Simulation summary

Q: What does DFT-r2SCAN give for hexagonal Fe$_2$BP$_3$O$_{12}$ in P6$_3$/m, #176?
A: The volume is 11.5 Å³/atom.
Experiment gives Fe2BP3O12 (P63/m) a volume of 11.49 Å³/atom (293 K, diffraction).

Q: What does revPBE+D3 give for cubic Pt$_2$Ce in Fd-3m, #227?
A: The volume is 18.6 Å³/atom.

Q: What does DFT-PBE give for KYbSiS4 in P21?
A: The lattice constant a is 6.488 Å, the lattice constant b is 6.641 Å, the lattice constant c is 8.701 Å and the cell angle β is 107.16 degrees.
As measured, it has a = 6.316, b = 6.557, c = 8.571 Å (single crystal, 298 K, single-crystal X-ray diffraction, on the paper's own axes).

Q: What does r²SCAN0 give for 1T-zirconium disulfide (remark: without LO-TO splitting)?
A: The highest zone-center phonon frequency is 344 cm-1.
As measured, ZrS2 (P-3m1) has a highest zone-centre phonon of 334 cm⁻¹ (1T trigonal, 300 K, micro-Raman spectroscopy).

Q: What does SCAN give for orthorhombic Cd$_4$P$_2$I$_3$ in Pbca, #61?
A: The volume is 29.1 Å³/atom.
In the lab, Cd4P2I3 (Pbca) shows a volume of 28.83 Å³/atom (diffraction).

Task: estimate the MS2 result for scheelite-type BaWO4 in I41/a.
Answer: lattice constant a 5.633 Å and lattice constant c 12.693 Å
Experiment gives BaWO4 (I41/a) a = 5.614, c = 12.715 Å (tetragonal).

Task: estimate the AM05 result for cubic NiHoSb in F-43m, #216.
Answer: formation energy -0.94 eV/atom

Task: estimate the DFT-HSE06 result for chalcopyrite zinc tin phosphide.
Answer: bulk modulus 73 GPa
When ZnSnP2 (I-42d) is measured, the bulk modulus is 69.4 GPa (chalcopyrite, 298 K).

Q: What does vdW-DF-cx give for B2 NiAl in Pm-3m?
A: The isotropic shear modulus is 77.6 GPa, the isotropic Young's modulus is 202 GPa, the isotropic Poisson's ratio is 0.302, the elastic constant C11 is 222 GPa, the elastic constant C12 is 144 GPa and the elastic constant C13 is 144 GPa.
Experiment gives NiAl (Pm-3m) a shear modulus of 70 GPa (single crystal, aggregate average of measured single-crystal constants), a Young's modulus of 188 GPa (polycrystal, 298 K), a Poisson's ratio of 0.313 (polycrystal, 295 K), a C11 of 211.5 GPa (B2) and a C12 of 135.4 GPa (single crystal).

Task: estimate the AM05 result for monoclinic CuBa$_2$TeO$_6$ in C2/m, #12.
Answer: volume 14.3 Å³/atom
As measured, CuBa2TeO6 (I4/m) has a volume of 13.50 Å³/atom (diffraction).

Q: What does BEEF-vdW give for vulcanite CuTe in Pmmn?
A: The longitudinal speed of sound is 2.29 km/s, the transverse speed of sound is 1.35 km/s and the Debye temperature is 143 K.

Q: What does DD-RSH-CAM with spin-orbit coupling give for sulvanite Cu3NbS4 in P-43m (on the r2SCAN structure)?
A: The calculated least direct gap is 3.76 eV.

Q: What does PBE+D3 give for tetragonal CuBaSeF in P4/nmm, #129?
A: The formation energy is -2.05 eV/atom.

Q: What does r²SCAN0 give for chalcopyrite cadmium germanium arsenide?
A: The Debye temperature is 285 K.
As measured, CdGeAs2 (I-42d) has a Debye temperature of 241 K (calorimetric, specific heat).

Task: estimate the AM05 result for ErPdBi in F-43m.
Answer: elastic constant C33 145 GPa, elastic constant C44 45.4 GPa and elastic constant C66 45.4 GPa

Task: estimate the r²SCAN0 result for ThOTe in P4/nmm (remark: it relaxed far from the starting structure).
Answer: calculated least direct gap 2.33 eV
Experiment gives it an optical gap of 1.45 eV (at an unstated temperature, by optical absorption, on a single crystal).

Q: What does r²SCAN+D4 give for Nb$_2$CAs MAX phase?
A: The elastic constant C33 is 379 GPa, the elastic constant C44 is 175 GPa and the elastic constant C66 is 117 GPa.

Task: estimate the DFT-r2SCAN result for beta-BiKSe$_2$.
Answer: cohesive energy 2.97 eV per atom

Task: estimate the DFT-PBE result for GdB6 in Pm-3m.
Answer: elastic constant C33 462 GPa, elastic constant C44 51.6 GPa and elastic constant C66 51.6 GPa
Measurements on GdB6 (Pm-3m) find a C44 of 42 GPa (single crystal, 200 K, ultrasonic).

Q: What does DFT-r2SCAN give for cubic cesium lead chloride in Pm-3m, #221?
A: The volume is 36.5 Å³/atom.
Measurements on it find a volume of 35.22 Å³/atom (diffraction).

Task: estimate the DFT-PBE result for NaCl-type sodium iodide.
Answer: volume 34.8 Å³/atom
Measurements on NaI (Fm-3m) find a volume of 33.90 Å³/atom (diffraction).

Q: What does revPBE+D3 give for filled skutterudite Ru₄EuSb₁₂?
A: The lattice constant a is 9.229 Å.
As measured, Ru4EuSb12 (Im-3) has a = 9.282 Å (filled skutterudite).

Q: What does HSE06, corrected for spin-orbit coupling give for c-hafnium(IV) nitride?
A: The calculated least direct gap is 1.83 eV.
Experiment gives it a band gap of 1.8 eV (at an unstated temperature, by x-ray absorption and emission).

Q: What does DFT-HSE06 give for Fe3Si in Fm-3m?
A: The isotropic shear modulus is 78.5 GPa, the isotropic Young's modulus is 195 GPa and the isotropic Poisson's ratio is 0.244.
In experiments on it, the shear modulus is 88 GPa (experimental value quoted from Rausch and Kayser) and the Young's modulus is 200 GPa (polycrystal, 293 K, flexural resonance).